Benchmark for CeAgSb2 (P4/nmm)

Volume
- lab: 25.53 Å³/atom (diffraction)
- calculated, DFT-PBEsol: 24.08 Å³/atom
- calculated, SevenNet-l3i5 (machine-learned potential): 25.47 Å³/atom
- calculated, DFT-r2SCAN: 26.06 Å³/atom
- calculated, r2SCAN+rVV10: 25.56 Å³/atom
- calculated, DFT-PBE: 25.56 Å³/atom
- calculated, PET-OMat-S (machine-learned potential): 25.54 Å³/atom

Net moment
- lab: 0.1 μB (saturation moment per atom, tetragonal ZrCuSi2 type, single crystal, 2 K, SQUID magnetometry)
- lab: 0.1175 μB (saturation moment per atom, tetragonal, single crystal, 2 K, magnetisation)
- calculated, DFT-PBEsol: 0.131 μB/atom
- calculated, r2SCAN+rVV10: 0 μB/atom
- calculated, DFT-r2SCAN: 0.182 μB/atom
- calculated, DFT (LDA): 0.133 μB/atom
- calculated, DFT-PBE: 0 μB/atom